1. Sr2PtSe (P4/mmm): LDA calculated E_g^dir 0.921 eV
2. HfSeS (P-3m1), 2 + 2 superlattice: rev-vdW-DF2 average lattice thermal conductivity at 300 K 9.010 W/m-K, lattice thermal conductivity perpendicular to the c axis at 300 K 12.64 W/m-K, lattice thermal conductivity in the c direction at 300 K 1.756 W/m-K, average lattice thermal conductivity of the isotopically pure crystal at 300 K 9.097 W/m-K
3. Ti4Si3Pt (Cmmm): PBEsol+DMFT largest screened d-shell local moment in the paramagnetic phase 0.185 Bohr magnetons, largest instantaneous d-shell moment m_inst 1.631 Bohr magnetons, mass enhancement factor 1.201
4. NiSe (R-3m): BEEF-vdW mean density of states in a window of roughly ±0.2 eV centred on E_F 0.840 states/eV per atom, ⟨v_F⟩ 3.678 10⁵ m/s
5. SnGe4SSe4 (R3m), -2% uniaxial strain along [0001]: SevenNet-l3i5 (machine-learned potential) (remark: without LO-TO splitting) maximum zone-center phonon frequency (no LO-TO splitting) 252 cm-1
6. Hg4STe3 (R3m): optPBE-vdW ΔE_f -0.06 eV per atom
7. LiPbBr3 (P21/m): r2SCAN total (electronic + ionic) dielectric constant 11.3
8. Ga5AlP4Sb2 (Pmm2): PET-OMat-S (machine-learned potential) incompressibility 62 GPa
9. Y2PdGa (P4/mmm): PBEsol mean density of states in a window of roughly ±0.2 eV centred on E_F 0.531 states/eV per atom, ⟨v_F⟩ 4.301 10⁵ m/s, Hill shear modulus 33.41 GPa, modulus of elasticity (Hill average) 88.47 GPa, elastic stiffness constant C11 124.5 GPa, elastic stiffness constant C12 63.85 GPa
10. ZrFeCo4 (F-43m): r2SCAN mean density of states in a window of roughly ±0.4 eV centred on E_F 0.917 states/eV per atom, spin polarization P close to the Fermi level -57.01 %, highest Gamma-point phonon wavenumber of the calculated cell 358.2 cm-1, maximum atom-resolved spin moment 3.106 Bohr magnetons, excess enthalpy over a mechanical mixture of F-43m ZrCo5 and F-43m ZrFe5 -43.29 meV atom⁻¹
11. FeCo3Ni2 (P2/m): PET-OMat-S (machine-learned potential) cell volume per atom 11.0 Å^3/atom
12. inverse perovskite Sr3PbO, -2% biaxial strain in the (110) plane: r2SCAN lowest optical-branch frequency at the BZ center (negative for an imaginary mode) 64.69 cm-1
13. ScYO3 (R-3), on the lattice of ScInO3: HSE06 calculated energy band gap 6.29 eV [experimental value: ScYO3 (amorphous): band gap 6.0 eV (film)]
14. MgZn4SSe4 (I-4m2), +1% uniaxial strain along [001]: LDA strain energy per atom 0.339 meV atom⁻¹, uniaxial stress σ (positive in tension) 0.491 GPa
15. Al2ZrO5 (Cmcm), +1% biaxial strain in the (001) plane: sX-LDA calculated energy band gap 6.28 eV
16. ScRhZn4 (F-43m): BLYP elastic stiffness constant C44 48.10 GPa, VRH Poisson's ratio 0.253, polycrystalline longitudinal sound velocity 4.942 km/s, polycrystalline shear wave velocity 2.840 km/s, Θ_D (elastic) 379.2 K
17. Rb2PdH6 (Fm-3m): PBEsol+DMFT largest screened d-shell local moment in the paramagnetic phase 0.018 Bohr magnetons, largest instantaneous d-shell moment m_inst 0.836 Bohr magnetons
18. Pb4SiGe3 (P3m1): HSE06 cell volume per atom 31.1 Å^3/atom
19. CaScPt2Ga2 (P-3m1): PBEsol room-temperature resistivity 25.0 μΩ·cm
20. HfW2O8 (P-3m1), +1.6% biaxial strain in the (0001) plane: r²SCAN+D3(BJ) (remark: doubtful: it relaxed to a cell whose proportions differ from the given one's by over 8%) cell volume per atom 15.5 Å^3/atom
21. two-layer pseudowollastonite (CaSiO3) (C2/c), +1.2% uniaxial strain along [001]: PBEsol cell volume per atom 13.2 Å^3/atom [experimental value: unstrained CaSiO3 (C2/c): volume 13.27 Å³/atom (diffraction)]
22. Ti2SiSn (I-4m2), on the lattice of Ti2AlSn: rSCAN mean density of states in a window of roughly ±0.2 eV centred on E_F 0.822 states/eV per atom, ⟨v_F⟩ 3.050 10⁵ m/s
23. AgAuSe2 (C2/m), on the lattice of AgAuS2: HISS (remark: doubtful) calculated energy band gap 0.82 eV
24. FrRbLuInI6 (F-43m): LDA (VWN) conduction-band effective mass 0.32 m0
25. CaZnSi2 (R-3m): r2SCAN theoretical density 3.414 g/cm³, mean nearest-neighbour distance 2.654 angstrom, lattice parameter a 4.197 angstrom, c lattice constant 15.46 angstrom, avg. NN distance at the Si site (3 neighbors) 2.502 angstrom
26. BaCrF6 (R-3m), at 8 GPa: r2SCAN relative volume variation -9.413 %
27. CuZnAl4 (I41/amd): SevenNet-0 (machine-learned potential) incompressibility 79 GPa
28. Ga5AlAs2Sb4 (P3m1): PET-OMAD-S (machine-learned potential) incompressibility 52 GPa
29. B3As2Sb (I-4m2), +1% biaxial strain in the (001) plane: r2SCAN strain energy per atom 2.542 meV atom⁻¹, average in-plane stress (tensile positive) 2.693 GPa
30. Au2SnCuIn2 (C2): HSE06 mean density of states in a window of roughly ±0.2 eV centred on E_F 0.304 states/eV per atom
31. InGa3P3Sb (P3m1), -0.8% biaxial strain in the (11-20) plane: HSEsol+SOC (remark: doubtful: the gap is so narrow that the bands may be crossed or inverted) calculated E_g^dir 0.096 eV
32. ZrCrAu8 (P4/m): PET-OMat-S (machine-learned potential) ΔE_f -0.22 eV per atom